First-principles data

rutile TiO2 / PBE / single-crystal elastic constant C33: 471.4 GPa / single-crystal elastic constant C44: 114.9 GPa / ν (Hill average): 0.276 / longitudinal sound velocity vl (polycrystalline): 9.234 km s⁻¹ / polycrystalline transverse sound velocity: 5.133 km s⁻¹ / Debye temperature from elastic constants: 772.8 K [experiment: C33 469.9 GPa (rutile, single crystal), C44 125 GPa (rutile, single crystal, 293 K), Poisson's ratio 0.278 (rutile, single crystal, 298 K, Hill average from single-crystal constants, ultrasonic pulse), longitudinal speed of sound 9.262 km/s (rutile, single crystal, 298 K, Hill average from single-crystal constants, ultrasonic pulse), transverse speed of sound 5.15 km/s (rutile, polycrystal), Debye temperature 781 K (from elastic constants, from Voigt-Reuss-Hill speeds of measured elastic constants)]
Sr2ZrTiO6 (space group I4/m), under +5.4% shear between [100] and [001] / PBEsol / strain energy per atom: 8.536 meV atom⁻¹ / shear component of the stress tensor: 4.442 GPa
Li2MnCoP2 (space group P-4m2), +1% biaxial strain parallel to (001) / MACE-MPA-0 (machine-learned potential) (remark: without LO-TO splitting) / highest optical phonon frequency at Γ: 360 cm^-1
BiSbTe3 (space group R3m) / vdW-DF-C09 / lowest Γ-point phonon frequency excluding acoustic modes (imaginary reported as negative): 43.64 cm^-1
In5P3As2 (space group R3m), +0.5% strain applied along the [0001] axis / PBEsol / strain energy per atom: 0.190 meV atom⁻¹ / uniaxial stress σ (positive in tension): 0.482 GPa
Ba2CaTi3O9 (space group Cmm2) / r2SCAN / electron effective mass: 0.67 m_e
RbO4Cl (space group F-43m) / rev-vdW-DF2 / volume: 18.6 Å^3/atom [experiment: volume 18.65 Å³/atom (diffraction)]
YGaN2 (space group P3m1), +2.4% biaxial strain in the (0001) plane, other dimensions held / PBEsol / average nearest-neighbor distance ⟨dNN⟩: 2.046 Å / shortest Y–neighbor distance in the first coordination shell: 2.187 Å / longest Y–neighbour distance in the first coordination sphere: 2.339 Å
Sc2AlGa3N6 (space group Cm) / MACE-MPA-0 (machine-learned potential) (remark: without LO-TO splitting) / highest optical phonon frequency at Γ: 624 cm^-1
NbMo (space group R-3m) / PBEsol / enthalpy of formation: 0.27 eV/atom
TiTaC2 (space group P4/mmm) / revPBE / enthalpy of formation: -0.86 eV/atom
Mg2GaAl3O8 (space group Cm) / MACE-MPA-0 (machine-learned potential) / volume: 10.3 Å^3/atom